Simulation summary

formula & space group & case & method & remark & result & experiment \\
\hline
Ca2PtZn & Amm2 & (010) surface, 4.2 Å film & PBE & - & surface energy per unit area 0.61 J/m² & - \\
rock-salt calcium telluride & - & (001) face, d$_{slab}$ = 9.4 Å & WC & doubtful: it includes the strain energy of another functional's geometry & surface energy per unit area 0.39 J/m² & - \\
SiC (silicon carbide) & Cm & neutral silicon monovacancy (site 5 of 5), Si-rich case, periodic cell with 30 atoms & LDA & doubtful: it includes the strain energy of another functional's geometry & formation energy 1.42 eV & - \\
BeAlB & - & (110) film, about 9 Å thick & PBE & - & electron work function 4.45 eV & - \\
Ba$_2$CaWO$_6$ (barium calcium tungstate) & I4/m & neutral lithium interstitial, 30-site supercell, all Δμ = 0 relative to the elemental phases & LDA & - & formation energy 0.75 eV & - \\
FeGe$_2$TaO$_6$ & Fm$\bar{3}$m & - & PBEsol & - & max. atomic spin moment m$_s$ 0.896 Bohr magnetons & - \\
BaNi$_2$P$_2$ & I4/mmm & (100) face, d$_{slab}$ = 7.9 Å & PBE & - & electron work function 3.77 eV & - \\
AlCu & R$\bar{3}$m & - & PBE & - & cell parameter a 2.782 Å; cell length c 12.36 Å; theoretical density 5.442 g/cc; average nearest-neighbor distance ⟨d$_{NN}$⟩ 2.613 Å; closest atom–atom distance 2.613 Å & AlCu (η, C2/m): density = 5.31 g/cm³ \\
Ta$_2$NbGe$_6$ & C222 & - & WC & doubtful: it includes the strain energy of another functional's geometry & mixing enthalpy with respect to P6222 TaGe$_2$ and P6222 NbGe$_2$ -1.356 meV per atom & - \\
Sr$_2$TiRuO$_6$ & I4/m & neutral oxygen monovacancy (site 2 of 2), supercell size: 30 atoms & PBE & - & mean density of states in a window of roughly ±0.4 eV centred on E$_F$ 0.542 states/eV per atom & - \\
cotunnite-type zirconium oxide & - & - & SevenNet-0 (machine-learned potential) & - & volume 10.6 Å³/atom & ZrO2 (P21/c): volume = 11.70 Å³/atom (diffraction) \\
half-Heusler LiInSn & - & (110) face, d$_{slab}$ = 9.4 Å & PBE & - & electron work function 3.42 eV & - \\